Computed values

We ran HSE06 hybrid DFT on ZB gallium arsenide and found that its theoretical minimum direct band gap is 1.27 eV. Experiment gives GaAs (F-43m) a band gap of 1.43 eV (bulk).
When wurtzite beryllium oxide (P6_3mc) is calculated with SCAN, the bulk modulus B_0 is 228 GPa. In experiments on it, the bulk modulus is 220.1 GPa (wurtzite).
We ran AM05 on γ′-trinickel aluminide and found that its bulk modulus B_0 is 207 GPa. In experiments on it, the bulk modulus is 165 GPa (powder, energy-dispersive XRD in diamond anvil cell).
When diopside (calcium magnesium metasilicate) (C2/c) is calculated with PBE+D3, the E_f is -3.01 eV/atom. Experiment gives it a formation enthalpy of -765.4 kcal/mol (diopside, 298 K).
We ran RPBE on hcp terbium and found that its elastic stiffness coefficient c33 is 76.2 GPa, its elastic stiffness coefficient c44 is 23.1 GPa and its elastic stiffness coefficient c66 is 23.4 GPa. When it is measured, the C33 is 74.4 GPa (hexagonal, single crystal, 298 K) and the C44 is 21.75 GPa (α, close-packed hexagonal, single crystal, 300 K).
We ran PBE0 on orthorhombic germanium monosulfide (Pnma) and found that its cell parameter a is 10.854 Å, its unit-cell edge length b is 3.591 Å and its c lattice constant is 4.505 Å. Experimentally, it has a = 10.481, b = 3.646, c = 4.299 Å (diffraction, on the paper's own axes).
When rock-salt rubidium bromide (Fm-3m) is calculated with GGA-PBE, the long-wavelength transverse optical (TO) phonon frequency is 76.1 1/cm. Experiment gives RbBr (Fm-3m) a zone-centre TO phonon of 88 cm⁻¹ (infrared reflectivity oscillator fit).
We ran vdW-DF2 on CoB (cobalt monoboride) (Pnma) and found that its magnetic moment is 0.00 μ_B/atom.
We ran r2SCAN meta-GGA on Zn2GeO4 (R-3) and found that its volume per atom is 13.3 A^3/atom. Experiment gives it a volume of 13.41 Å³/atom (diffraction).
When Tl2Te3 (dithallium tritelluride) (Cc) is calculated with r²SCAN+D3 (remark: D3 may have made this false), the theoretical band gap is 0.63 eV. As measured, Tl2Te3 (C2/c) has a band gap of 0.68 eV.
When NbI5 (niobium pentaiodide) (P-1) is calculated with BEEF-vdW, the theoretical minimum direct band gap is 1.00 eV.
When L12 Zr3Al is calculated with B3LYP, the bulk modulus B_0 is 98 GPa.
We ran DFT-LDA on cubic lithium iodide and found that its G (polycrystalline average) is 17.0 GPa, its orientation-averaged Young's modulus is 41.8 GPa, its isotropic Poisson's ratio is 0.228, its elastic stiffness coefficient c11 is 48.7 GPa, its elastic stiffness coefficient c12 is 14.2 GPa and its elastic stiffness coefficient c13 is 14.2 GPa. In experiments on it, the shear modulus is 10.89 GPa (rock salt, single crystal, 295 K, Hill average of single-crystal constants, ultrasonic pulse), the Young's modulus is 27.45 GPa (NaCl structure, polycrystal, 298 K, Voigt-Reuss-Hill average of single-crystal constants, from single-crystal elastic constants), the Poisson's ratio is 0.262 (NaCl structure, polycrystal, 298 K, Voigt-Reuss-Hill average of single-crystal constants, from single-crystal elastic constants), the C11 is 29.2 GPa (an adiabatic constant, at room temperature) and the C12 is 14 GPa (single crystal, 298 K).
When GdNi (Cmcm) is calculated with revPBE, the cell parameter a is 3.826 Å, the unit-cell edge length b is 10.535 Å and the c lattice constant is 4.219 Å. In the lab, GdNi (Cmcm) shows a = 3.764, b = 10.329, c = 4.242 Å (diffraction, on the paper's own axes).
When C15 MgCu2 is calculated with r2SCAN meta-GGA, the cell parameter a is 6.957 Å. As measured, it has a = 7.03 Å (C15 (Cu2Mg type)).
We ran vdW-DF3-opt2 on tetragonal zircon bismuth vanadate and found that its E_f is -2.13 eV/atom.